[r²SCAN] ZrTi3N4 (Cmmm): shear modulus = 183 GPa, elastic modulus (E) = 451 GPa
[r²SCAN] In2O(PO4) (P-1): volume per atom = 12.5 Å3/atom; vs expt.: volume 12.28 Å³/atom (diffraction)
[r²SCAN] Sr3Ga3NbSi2O14 (#150): volume per atom = 13.2 Å3/atom
[r²SCAN] SrMg4Ge3 (#123): volume per atom = 22.6 Å3/atom
[r²SCAN] L12 Fe3Al (Pm-3m): formation enthalpy = -0.17 eV atom⁻¹; vs expt.: Fe3Al (Fm-3m): formation enthalpy -78 kJ/mol (assessed experimental data)
[r²SCAN] MoFeSi (Pnma): calculated E_gap = 0.00 eV
[derived from diffusion Monte Carlo on cohesion (with LDA's fixed nodes) and from the RPA on formation and cohesion (on r²SCAN's orbitals)] BaSiTeO6 (#149): amount by which the random phase approximation underestimates the cohesive energy = 0.18 eV atom⁻¹
[r²SCAN] Ta3GaSi (#65): net magnetic moment μ = 0.00 μB per atom
[r²SCAN] ThNiSi3 (Cmmm): net magnetic moment μ = 0.00 μB per atom
[r²SCAN] ordered Hg0.5Zn0.5S (01-18) (#160): surface energy = 0.34 J/m^2
[G0W0@HSE06] TiTaO4 (I41md), start: HSE06: QP energy gap Eg from HSE06-based G0W0 = 2.42 eV, minimum spin-conserving direct band gap (HSE06+G0W0) = 2.43 eV, energy separation between spin-up and spin-down conduction band minima from one-shot GW on HSE06 = 0.00 eV, valence band edge spin splitting (HSE06+G0W0) = 0.00 eV
[r²SCAN] Mg2Al2Te2Se3 (#164): formation enthalpy = -1.05 eV atom⁻¹
[HSE06, with r²SCAN's spin-orbit correction] ordered Mg0.5Cd0.5Se (#31), light: 450, lifetime: 1, gap: HSE06, bands: semilocal, hole mobility: 10 (remark: with an input set by hand): calculated band gap Eg in the photovoltaic cell = 2.33 eV
[r²SCAN] PrMnCoSi2 (#119): bulk modulus B = 103 GPa
[r²SCAN] MgAs2 (I4122): crystal density = 3.98 g/cm³, energy relative to competing phases = 46 meV atom⁻¹, E_coh = 2.91 eV atom⁻¹
[GGA-PBEsol] Bi5Ir2O12 (C2/m): bulk modulus B = 132 GPa